First-principles data

| formula | symmetry | method | result | expt. |
|---|---|---|---|---|
| Ta₂CN | R-3m | r2SCAN meta-GGA | heat of formation -0.90 eV/atom | - |
| Ho₂HgO₄ | C2/m | r2SCAN meta-GGA | V/N 14.6 Å³ per atom | volume 14.80 Å³/atom (diffraction) |
| CsFe₂OCl₅ | C2/m | r2SCAN+U+rVV10 | V/N 29.8 Å³ per atom | - |
| RbSrCl3 | I4/mcm | r2SCAN+rVV10 | computed energy band gap 5.56 eV | - |
| HoIrB₂ | Pnma | DFT (PBE) | B_0 198 GPa | - |
| Cu₂Zn₂Al₄Te₉ | C2 | HSE06 hybrid DFT | computed energy band gap 2.39 eV | - |
| RbLi₃TiS₄ | R3m | r2SCANh | computed energy band gap 3.87 eV | - |
| RbInGe2Te6 | P1 | HSE06 hybrid DFT | computed minimum vertical gap between the valence and conduction bands 1.69 eV | - |
| BaBeSiO₄ | Cm | r2SCAN meta-GGA | ε_elec from r2SCAN 2.82 | - |
| Fe₃V₂O₈ | C2/m | r2SCAN+U | heat of formation -1.96 eV/atom | - |
| RbTl₄Cl₅ | Cmcm | r2SCAN+rVV10 | heat of formation -1.41 eV/atom | - |
| YbMnB₄ | P4/mmm | r2SCAN meta-GGA | crystal density 7.16 g/cc; energy above the convex hull of competing phases 189 meV atom⁻¹; E_coh 5.43 eV/atom; electronic DOS g(E_F) 0.38 per eV per atom | - |